yttrium orthoaluminate (space group Imma, #74), neutral point defect V_Y, 40-atom cell by HSE06+D3(BJ)-ATM => theoretical widest gap near the Fermi level 4.482 eV, theoretical gap between filled and empty levels 0.485 eV, net spin moment of the cell 3 μB, largest spin moment on one atom 0.704 μB
Al₄AsP₃ (space group R3m, #160), neutral point defect V_As, 32-atom cell by LDA (remark: doubtful) => theoretical widest gap near the Fermi level 0.722 eV
GaInS₂ (space group P-3m1, #164), point defect Zn_Ga, under +0.75% of biaxial strain in the (0001) plane, 12.5% Zn by PBE+D3(BJ) (remark: doubtful: the moment doesn't fit the electron count, so bands are partly filled on this k-mesh) => theoretical widest gap near the Fermi level 0.650 eV, theoretical gap between filled and empty levels 0.000 eV
As₄In₅P (space group Cm, #8) by PBEsol0 => theoretical widest gap near the Fermi level 1.123 eV, theoretical gap between filled and empty levels 1.123 eV
AgLiO₆Ta₂ (space group R3, #146), point defect Sn_Ta (site 1 of 2), 1 in 8 by r²SCAN => theoretical widest gap near the Fermi level 2.766 eV, theoretical gap between filled and empty levels 0.000 eV
phenacite-type germanium nitride, neutral point defect V_N (site 1 of 2), 28-atom cell by GGA-PBE => theoretical widest gap near the Fermi level 1.335 eV, theoretical gap between filled and empty levels 0.000 eV
TlAlF4 (space group I4/mcm) by HSEsol => theoretical widest gap near the Fermi level 5.332 eV, theoretical gap between filled and empty levels 5.332 eV
Mo₃S₈W (space group Pmm2, #25) by HSE06@PBE => theoretical widest gap near the Fermi level 1.365 eV, theoretical gap between filled and empty levels 1.365 eV
lonsdaleite (carbon) (space group P6₃/mmc, #194) by PBE0+D4 => theoretical widest gap near the Fermi level 5.135 eV, theoretical gap between filled and empty levels 5.135 eV; vs experimental value: C (diamond, Fd-3m): band gap = 5.4 eV (300 K)
PZT 50/50 (space group P4mm, #99) by HSE => theoretical widest gap near the Fermi level 3.507 eV, theoretical gap between filled and empty levels 3.507 eV
N₆Sc₅Y (space group Pmmm, #47), point defect Ti_Sc (site 2 of 3), 1 in 10 by r²SCAN => theoretical widest gap near the Fermi level 0.273 eV, theoretical gap between filled and empty levels 0.000 eV
O₈Si₃Zr (space group C2, #5) by HSE06@PBE => theoretical widest gap near the Fermi level 6.978 eV, theoretical gap between filled and empty levels 6.978 eV
3C-silicon carbide (space group F-43m, #216), neutral point defect V_Si, 54-atom cell by LDA => theoretical widest gap near the Fermi level 0.526 eV, theoretical gap between filled and empty levels 0.000 eV; vs experimental value: undoped SiC (3C, F-43m): band gap = 2.4 eV (300 K)
Mo₄S₅Se₃ (space group P3m1, #156), neutral point defect Se_S (site 5 of 5), 36-atom cell by PBE0@PBE => theoretical widest gap near the Fermi level 1.706 eV, theoretical gap between filled and empty levels 1.706 eV
aluminum arsenide, neutral point defect Al_As, 32-atom cell by HSE06+D3(BJ) => theoretical widest gap near the Fermi level 1.070 eV, theoretical gap between filled and empty levels 0.000 eV; vs experimental value: undoped AlAs (zincblende, F-43m): band gap = 2.15 eV (300 K, indirect, excitonic gap, photoluminescence)
La4Ti3O12 (space group R-3) by GGA-PBE => theoretical widest gap near the Fermi level 3.004 eV, theoretical gap between filled and empty levels 3.004 eV; vs experimental value: band gap = 3.9 eV (powder, diffuse reflectance)
MgO₈Zn₇ (space group Pm, #6) by PBEsol0 => theoretical widest gap near the Fermi level 3.280 eV, theoretical gap between filled and empty levels 3.280 eV
Mg₂S₅Zn₃ (space group R3m, #160) by PW91 => theoretical widest gap near the Fermi level 2.365 eV, theoretical gap between filled and empty levels 2.365 eV
Ge5SiN8 (space group I-4), neutral Si-on-Ge antisite (site 1 of 2), 28-atom cell by LDA => theoretical widest gap near the Fermi level 2.493 eV, theoretical gap between filled and empty levels 2.493 eV
tetragonal barium peroxide, point defect Cl_O, 25% Cl by HSE => theoretical widest gap near the Fermi level 2.984 eV, theoretical gap between filled and empty levels 0.091 eV, net spin moment of the cell 1 μB, largest spin moment on one atom 0.729 μB
hafnium disulfide (space group P6₃mc, #186) by HSE => theoretical widest gap near the Fermi level 1.727 eV, theoretical gap between filled and empty levels 1.727 eV; vs experimental value: HfS2 (CdI2-type layered hexagonal, P-3m1): band gap = 2.01 eV (single crystal, 300 K, optical absorption)
Mo2S2SeTe (space group P3m1) by PBE+D2 => theoretical widest gap near the Fermi level 0.372 eV, theoretical gap between filled and empty levels 0.372 eV
Al₃Ga₂NP₄ (space group Cm, #8), point defect Sn_Ga (next to 4 P), 1 in 6 by r²SCAN => theoretical widest gap near the Fermi level 1.473 eV, theoretical gap between filled and empty levels 0.000 eV
Bi₄GeTe₇ (space group P-3m1, #164), neutral point defect V_Te (site 1 of 4), 36-atom cell by PBEsol0 => theoretical widest gap near the Fermi level 1.311 eV, theoretical gap between filled and empty levels 1.311 eV; vs experimental value: undoped Bi4GeTe7 (P-3m1): band gap = 0.21 eV (electrical resistivity)